Q: What does PET-OMat-S (machine-learned potential) give for Sn7Si (P-43m)?
A: The volume is 34 Å³ per atom.

Task: estimate the PBEsol result for rhombohedral Al4P3As (R3m, No. 160).
Answer: volume 21 Å³ per atom

Task: estimate the PBEsol result for monoclinic ScInN2 (C2/m, No. 12).
Answer: volume 12 Å³ per atom

Task: estimate the PBEsol result for Y3Cu2 (P63/m).
Answer: volume 23 Å³ per atom

Q: What does r2SCAN give for hexagonal VNbC2 (P-6m2, No. 187) (remark: doubtful)?
A: The volume is 10 Å³ per atom.

Q: What does PET-OMat-S (machine-learned potential) give for monoclinic Cd4TeSSe2 (Pm, No. 6)?
A: The volume is 30 Å³ per atom.

Task: estimate the LDA result for MoSeS (C2/m).
Answer: volume 18 Å³ per atom

Task: estimate the r2SCAN result for monoclinic germanium (C2/m, No. 12).
Answer: volume 24 Å³ per atom
Measurements on Ge (Fd-3m) find a volume of 22.64 Å³/atom (298 K, diffraction).

Task: estimate the PBEsol result for monoclinic Ca2Mn3O8 (C2/m, No. 12).
Answer: volume 11 Å³ per atom
In experiments on it, the volume is 11.53 Å³/atom (diffraction).

Task: estimate the PBEsol result for rhombohedral InAlSe3 (R3c, No. 161).
Answer: volume 23 Å³ per atom

Q: What does SevenNet-0+D3(BJ) (machine-learned potential) give for monoclinic HfSnO4 (P21/m, No. 11)?
A: The volume is 12 Å³ per atom.

Q: What does PBE give for trigonal RbLi2H3 (P-3m1, No. 164)?
A: The volume is 13 Å³ per atom.

Q: What does PBE give for tetragonal NaLaHf2O6 (I-42m, No. 121)?
A: The volume is 13 Å³ per atom.

Task: estimate the PET-MAD-S 1.6 (machine-learned potential) result for triclinic In4NSbAs2 (P1, No. 1).
Answer: volume 26 Å³ per atom

Task: estimate the PBEsol result for tetragonal VTaC2 (P4/mmm, No. 123).
Answer: volume 10 Å³ per atom

Task: estimate the PET-OMAD-S (machine-learned potential) result for α-GeTe (R3m).
Answer: volume 26 Å³ per atom
As measured, GeTe (Fm-3m) has a volume of 26.81 Å³/atom (diffraction).